Computed values

formula; symmetry; case; method; result; experimental value
CsHgCl3; I4/mcm; -; r²SCAN+rVV10; effective mass of electrons 0.63 m_e; -
BiO8Sb2Y; C2; -; r2SCAN meta-GGA; atomic volume 12.9 A^3/atom; -
SiSnY; Cmcm; -; r2SCAN meta-GGA; atomic volume 23.3 A^3/atom; -
NbO(PO4) (niobyl phosphate); Imm2; -; r2SCAN meta-GGA; "density 4.03 g/cm³; signed distance to the hull of all other phases (positive above) 21 meV/atom; cohesive energy of the solid 6.10 eV per atom"; -
KS5SnTa; P1; -; r²SCAN+rVV10; static relative permittivity 14.6; -
CuZn2AlS4; I-42m; temperature: 300, bands: hse06, carriers: holes, doping: 19; phonons at Γ and the response to a field (r²SCAN); "static permittivity entered in the AMSET transport calculation 8.3; effective polar-mode energy E_po 42 meV"; -
CsK2As7P4; P1; -; r2SCAN meta-GGA; "pressure coefficient of the mean refractive index 186.79 10⁻³ per GPa; largest stress-optical coefficient 198.96 per TPa; max. AOFM for longitudinal acoustic waves 995.51 10⁻¹⁵ s³/kg; maximum n⁷p²/(ρv) for Brillouin scattering 5494 10⁻⁹ m² s/kg"; -
BaPtF6 (barium hexafluoroplatinate(IV)); R-3; -; r²SCAN, from the elastic constants; "polycrystalline P-wave velocity V_P 3.52 km/s; shear-wave speed in the polycrystal 2.02 km/s; Debye temperature (T_D) derived from the elastic tensor 273 K"; -
BiO3Rh; R3c; temperature: 300; Boltzmann equation in PET-MAD (on a structure that the potential relaxed and DFT didn't); "direction-averaged lattice thermal conductivity at 300 K from the phonon BTE with a machine-learning interatomic potential 10.10 W/mK; largest principal value of the lattice thermal conductivity tensor at 300 K (machine learning interatomic potential, phonon BTE) 10.30 W/mK; κ_L along the lowest-κ direction at 300 K (MLIP, BTE) 9.70 W/mK; κ_L,max/κ_L,min at 300 K (MLIP, BTE) 1.07; κ_L,avg (300 K, isotopically pure, BTE, MLIP) 10.10 W/mK; mean frequency-normalised phonon linewidth at 300 K from MLIP-based Boltzmann transport 1.8 %"; -
AgSCN (silver rhodanide); C2/m; -; r²SCAN+D4; magnetic moment 0.00 μB per atom; -
CdSe3Sn2; P-3m1; -; HSE06 hybrid DFT; calculated direct band gap 0.36 eV; -
GaLuTe2; Fd-3m; -; r2SCAN meta-GGA; ΔH_f -0.97 eV per atom; -
BTa4Te4; P4/mcc; -; a learned potential, on a structure that the potential relaxed and DFT didn't; "mean atomic volume of the structure optimised with a machine-learned potential and not with DFT 27.49 A^3/atom; ΔE_f with both energy and relaxation from an ML potential instead of DFT -0.498 eV per atom; ML-potential decomposition energy (negative if stable, structure relaxed by the potential and not by DFT) 41 meV/atom"; -
2H-LiS2Ta; -; -; r2SCAN meta-GGA; ΔH_f -1.45 eV per atom; -
F4S4Sb2Si; C2; -; r²SCAN+rVV10 with independent particles and HSE06's gap, at 589 nm; "birefringence at 589 nm (if below the direct band gap) 0.857; refractive index at 589 nm (for photon energies below the direct gap) 2.60"; -
Br5K3NNa3O2; Cm; -; HSE06 hybrid DFT; calculated band-gap energy 4.68 eV; -
RhCuH2; P4/mmm; -; r2SCAN meta-GGA; "density 9.24 g/cm³; signed distance to the hull of all other phases (positive above) 39 meV/atom; cohesive energy of the solid 3.48 eV per atom; Fermi-level density of states 0.23 per eV per atom"; -
BaIF (barium fluoroiodide); Pnma; -; HSE06 hybrid DFT; calculated band-gap energy 5.54 eV; -
AcPt2Be2C; I4/mmm; -; DFT (PBEsol); calculated band-gap energy 0.00 eV; -
Ge3InSr4; Pmm2; -; r2SCAN meta-GGA; "density 4.62 g/cm³; signed distance to the hull of all other phases (positive above) 3 meV/atom; cohesive energy of the solid 3.34 eV per atom; Fermi-level density of states 0.23 per eV per atom"; -
PbPt4Sb7; R3; -; r2SCAN meta-GGA; ΔH_f -0.46 eV per atom; -
Ge6La3N11; P4bm; -; HSE06 hybrid DFT; calculated direct band gap 4.28 eV; -
Li10O10PbSi2; C2/m; -; r2SCAN meta-GGA; "smallest splitting between the lowest and next conduction bands near the conduction band minimum 0.80 eV; minimum VB1–VB2 splitting over states near the VBM 0.43 eV; energy of the lowest opposite-spin conduction state above the conduction band minimum 0.00 eV; absolute VBM offset between spin channels 0.00 eV"; -
Au3Ga2Rb; Pnma; -; r2SCAN meta-GGA; "density 10.17 g/cm³; signed distance to the hull of all other phases (positive above) -22 meV/atom; cohesive energy of the solid 3.14 eV per atom; Fermi-level density of states 0.28 per eV per atom"; -
SbTeI (antimony telluroiodide); R3m; -; r²SCAN+D4; ΔH_f -0.26 eV per atom; SbTeI (C2/m): formation enthalpy -55.9 kJ/mol (at 298 K, by electromotive force measurements)
Ge5Si; Imm2; -; HSE06 hybrid DFT; "calculated direct band gap 1.27 eV; density 4.84 g/cm³; signed distance to the hull of all other phases (positive above) 6 meV/atom"; -
SbS2F7; P1; -; r²SCAN+D4; density 3.10 g/cm³; -
OsTe3Th; Cmcm; -; r2SCAN meta-GGA; magnetic moment 0.00 μB per atom; -
BiCdIO2; Cmcm; -; HSE06 hybrid DFT; calculated band-gap energy 2.45 eV; BiCdIO2 (alloy, I4/mmm): band gap 2.52 eV (nanostructure, optical absorption edge)
Ni2P2Zr; I4/mmm; -; r2SCAN meta-GGA; magnetic moment 0.00 μB per atom; -
AuNi3Pb4Zr4; P-43m; -; r2SCAN meta-GGA; magnetic moment 0.00 μB per atom; -
CaNb2S4; Pbcm; -; r2SCAN meta-GGA; calculated direct band gap 1.17 eV; -